Computed values

| Compound | Space group | System | observed | Method | Remark | Result |
|---|---|---|---|---|---|---|
| half-Heusler ZrPdSn | - | -1% biaxial strain in the (111) plane | unstrained ZrPdSn (F-43m): volume = 21.05 Å³/atom (diffraction) | DFT (r2SCAN) | - | volume 21.2 Å³/atom |
| Cs$_2$MgH$_4$ | #139 | +1.2% biaxial strain in the (100) plane | - | HISS | - | calculated smallest direct gap 4.644 eV |
| ilmenite-type ZnSiO$_3$ | - | - | - | DFT (PBEsol) | - | static dielectric constant 13.2 |
| TaNi$_2$Al$_3$ | #123 | - | - | GAM | - | lowest optical phonon at the zone centre (negative if imaginary) 116.5 cm⁻¹ |
| Na$_2$Bi$_2$O$_2$SSe | #99 | - | - | HISS+SOC | - | calculated smallest direct gap 2.157 eV |
| YRh | P21/m | - | YRh (Pm-3m): volume = 19.77 Å³/atom (diffraction) | DFT (PBEsol) | - | volume 20.4 Å³/atom |
| LaLuCu$_2$O$_2$Se$_2$ | #99 | -1.6% uniaxial strain along [100] | - | DFT (PBEsol) | doubtful | mean electronic relative permittivity 8.585; long-wavelength refractive index (mean over directions) 2.930 |
| ZnN2F2 | C2/m | at 0.5 GPa | - | PBEsol+D3 | - | volume 12.9 Å³/atom |
| CoCu$_7$ | #225 | - | - | TM | not the ground state | formation energy 0.07 eV/atom |
| BaRhZn$_2$ | #166 | - | - | hybrid DFT (HSE06) | - | calculated band gap 0.00 eV |
| ordered In$_{0.5}$Ga$_{0.5}$S | #31 | -2.4% uniaxial strain along [010] | - | PET-OMat-S (machine-learned potential) | doubtful: it relaxed to a cell whose proportions differ from the given one's by over 8% | mean lattice thermal conductivity at 300 K 6.222 W/(m K); mean lattice thermal conductivity at 300 K with a single isotope of each element 6.247 W/(m K) |
| Sr$_2$Mg$_5$Ga$_3$ | #38 | - | - | DFT (PBEsol) | - | bulk modulus 38 GPa |